DFT results

MnTa2W2Cr intermetallic [C2/m, no. 12]
functional: r2SCAN
D(E) averaged from about 0.2 eV below to about 0.2 eV above EF: 0.706 states/eV per atom
spin polarization near the Fermi level: 42.43 %
maximum local spin moment: 2.547 μB

MoRuSi (molybdenum ruthenium silicide) [F-43m, no. 216], using the MoCoSi cell parameters
functional: PBEsol
lowest zone-center optical phonon frequency (negative if imaginary): 309.9 1/cm

Ti2TaAl3 intermetallic [Pmmm, no. 47], under biaxial strain of +3% in the (100) plane
functional: PBE
D(E) averaged from about 0.2 eV below to about 0.2 eV above EF: 0.695 states/eV per atom
ΔE vs. the undeformed cell: 24.54 meV/atom
half-trace of the in-plane stress tensor (compression negative): 7.217 GPa

Sn4Ge3C [P-43m, no. 215]
functional: LDA
calculated band gap: 0.00 eV

Ti8C5 (titanium carbide) [R-3m, no. 166], under biaxial strain of -2.4% in the (0001) plane
functional: GFN1-xTB (tight binding)
ΔE vs. the undeformed cell: 15.33 meV/atom
half-trace of the in-plane stress tensor (compression negative): -9.409 GPa

Zn2SeTe [P3m1, no. 156]
functional: PBEsol
remark: without LO-TO splitting
ω_max(Γ): 212 1/cm

KLaNb2O6 (potassium lanthanum niobium oxide) [P4/mmm, no. 123]
functional: MACE-MPA-0 (machine-learned potential)
remark: without LO-TO splitting
ω_max(Γ): 560 1/cm

ScNbH2 [Pmmm], +1.2% biaxial strain in the (100) plane
functional: PBE
maximum distance from Sc to its first-shell neighbors: 2.029 Å
εzz (z normal to the (100) plane): -0.633 %

NaLiNbSe2 (sodium lithium niobium selenide) [P3m1, no. 156]
functional: PBE
D(E) averaged from about 0.2 eV below to about 0.2 eV above EF: 0.462 states/eV per atom

TaPtAl2 intermetallic [I4/mmm, no. 139], using the TaNiAl2 cell parameters
functional: PBE
D(E) averaged from about 0.2 eV below to about 0.2 eV above EF: 0.487 states/eV per atom
average Fermi velocity: 4.142 10⁵ m/s

TaVO5 [I4mm]
functional: PW91
calculated Eg^dir: 0.170 eV

Ta2V3CN4 [P3m1]
functional: PBE
cell length a: 2.865 Å
lattice parameter c: 13.74 Å
density ρ: 9.910 g cm⁻³
average nearest-neighbor distance: 2.120 Å
shortest V–neighbor distance in the first coordination shell: 2.084 Å
maximum distance from V to its first-shell neighbors: 2.142 Å

SiSn [Cm], -1.5% biaxial strain in the (001) plane
functional: r2SCAN
maximum distance from Si to its first-shell neighbors: 2.606 Å
εzz (z normal to the (001) plane): 1.018 %

FeGa2 intermetallic [P4/mmm, no. 123], using the FeSi2 cell parameters
functional: MACE-MPA-0 (machine-learned potential)
lowest zone-center optical phonon frequency (negative if imaginary): 146.8 1/cm

Ga6N2As3Sb [P3m1]
functional: PET-MAD-S 1.6 (machine-learned potential)
bulk modulus: 77 GPa

HfSnO4 (hafnium tin oxide) [P-4m2, no. 115]
functional: r2SCAN
remark: doubtful: it includes the strain energy of another functional's geometry
ΔHf: -2.82 eV atom⁻¹

TaVN2 (tantalum vanadium nitride) [P4/mmm, no. 123]
functional: r2SCAN
density ρ: 10.69 g cm⁻³
average nearest-neighbor distance: 2.141 Å
cell length a: 3.071 Å
lattice parameter c: 4.282 Å
mean bond length between the V site and its 6 nearest neighbours: 2.161 Å

Ag3Li3Sn2 intermetallic [Pmm2, no. 25]
functional: PET-OMAD-S (machine-learned potential)
lowest zone-center optical phonon frequency (negative if imaginary): 75.18 1/cm

B1 InN, using the HfN cell parameters
functional: WC
calculated band gap: 0.76 eV
expt.: unstrained InN (phase not stated): band gap 0.7 eV (approximate, revised value)

Ni2Si (nickel silicide) [P-62m, no. 189], under 5 GPa pressure
functional: r2SCAN
volume: 10.5 A^3/atom
expt.: Ni2Si (P63/mmc) at ambient pressure: volume 10.22 Å³/atom (diffraction)

PbCaRu2O6 (lead calcium ruthenium oxide) [I-42m, no. 121]
functional: r2SCAN
total magnetic moment per atom: 0.40 μB per atom

Fe2Pt3Ni3 [P4mm], +2% uniaxial strain along [001]
functional: PBEsol
total magnetic moment per atom: 1.16 μB per atom

MnFe2Ni3 [P2/m], -0.75% biaxial strain in the (001) plane
functional: PBEsol
volume: 10.6 A^3/atom

GeIn2S2Te2 [I-4m2, no. 119]
functional: PBE
remark: doubtful: it includes the strain energy of another functional's geometry
ΔHf: -0.17 eV atom⁻¹

Nb2PtPdSi2 (niobium platinum palladium silicide) [Pmn21, no. 31]
functional: PBEsol
D(E) averaged from about 0.4 eV below to about 0.4 eV above EF: 0.572 states/eV per atom

RuAl2 intermetallic [I4/mmm, no. 139]
functional: r2SCAN
lowest zone-center optical phonon frequency (negative if imaginary): 258.1 1/cm

T′-phase La2CuO4
functional: PET-OMat-S (machine-learned potential)
volume: 14.6 A^3/atom
expt.: La2CuO4 (Cmce): volume 13.58 Å³/atom (diffraction)

Sn5S3Se7 [P3m1], -3% biaxial strain in the (0001) plane
functional: rev-vdW-DF2
volume: 24.5 A^3/atom

open-framework Si (Si24)
functional: modified Tersoff (force field)
remark: doubtful: it relaxed to a cell whose proportions differ from the given one's by over 8%
volume: 21.9 A^3/atom
expt.: Si (Fd-3m): volume 20.02 Å³/atom (diffraction)

Sr2ZnMoO6 [Fm-3m]
functional: PBEsol
density ρ: 5.825 g cm⁻³
average nearest-neighbor distance: 2.096 Å
cell length a: 7.901 Å
mean bond length between the Zn site and its 6 nearest neighbours: 2.047 Å

AgWO3 (silver tungsten oxide) [Pm-3m, no. 221]
functional: PBEsol
ΔHf: -1.46 eV atom⁻¹

Ti3Pd3GeSi2 [P-62m, no. 189]
functional: PET-OMat-S (machine-learned potential)
lowest zone-center optical phonon frequency (negative if imaginary): 90.24 1/cm